Computed values

| compound | space group | system | functional | remark | result | observed |
|---|---|---|---|---|---|---|
| (010) orthorhombic CoAuInBi surface | Pmn21 | d_slab = 14.2 Å | GGA-PBEsol | - | magnetic moment per atom 0.08 μB/atom | - |
| monoclinic ordered Si0.625Ge0.375 | Cm | - | GGA-PBEsol | - | ΔE_mix vs. C2/m Si and C2/m Ge 13.56 meV/atom | - |
| rhombohedral antimony triiodide | R-3 | - | r²SCAN+D3(BJ) | - | a 7.446 Å; cell length c 20.82 Å | a = 7.48, c = 20.9 Å (diffraction) |
| cubic Cr3CuC | Pm-3m | - | GGA-PBEsol | doubtful: the average over energy may be far from the value at the Fermi level itself, and can even change the other way | near-Fermi-level density of states (DOS, window half-width ≈ 0.4 eV) 1.245 states/eV per atom | - |
| tetragonal WGeSi | I4mm | As atom occupying a Si lattice site, 1-in-9 replacement | PET-MAD-S 1.6 (machine-learned potential) | - | substitution energy 0.86 eV | - |
| (11-20) trigonal CaAl2PbSi surface | P3m1 | d_slab = 4.3 Å | GGA-PBE | - | electron affinity 3.52 eV | - |
| monoclinic ZrMo3Se3Te5 | Pm | two-dimensional structure, number of layers: 2 | vdW-DF-C09 | - | near-Fermi-level density of states (DOS, window half-width ≈ 0.2 eV) 0.450 states/eV per atom | - |
| (11-20) trigonal GaAlNP surface | P3m1 | d_slab = 7.1 Å | RPBE | doubtful: it includes the strain energy of another functional's geometry | surface energy σ 0.37 J/m2 | - |
| trirutile MgBi2O6 | - | - | r2SCAN meta-GGA | doubtful | VRH Poisson's ratio 0.315 | - |
| CuPt-type In0.5Ga0.5As | - | neutral antisite As on the In sublattice, supercell size: 28 atoms | HSE06 hybrid DFT | - | calculated largest Eg near the Fermi energy 0.298 eV; calculated gap between the highest occupied and lowest unoccupied levels 0.298 eV; largest local magnetic moment (spin contribution) 0.000 Bohr magnetons | In0.5Ga0.5As (alloy, F-43m): band gap 0.72 eV (polycrystal, 300 K, direct, n = 5e16 to 2.5e18 cm-3, photoconductivity) |
| triclinic Ta6NbSbN8O8 | P1 | - | GGA-PBE | doubtful | harmonic mean of the directional hole effective masses 1.973 m_0 | - |
| trigonal Mg3SSeTe | P3m1 | neutral missing Te atom, supercell size: 54 atoms | GGA-PBE | - | average outward relaxation of the first-neighbor shell around the defect -0.297 Å; maximum displacement of a host atom from its unrelaxed position 0.578 Å | - |
| cubic ordered K0.5Rb0.5Au | Fm-3m | neutral missing Au atom, supercell size: 32 atoms, reference: pure elements | r2SCAN meta-GGA | doubtful | ΔEf 0.10 eV | - |
| monoclinic In3Cu5O4 | P2 | - | SevenNet-0 (machine-learned potential) | without LO-TO splitting | highest-frequency Γ mode without LO–TO splitting 668 cm⁻¹ | - |
| monoclinic YNbO4 (yttrium niobate) | P21 | (100) face, d_slab = 5.1 Å | GGA-PBE | - | VBM depth below vacuum 6.55 eV | - |
| (11-20) trigonal ordered Ga0.5Al0.5Sb surface | P3m1 | d_slab = 6.5 Å | GGA-PBEsol | - | surface energy σ 0.56 J/m2 | - |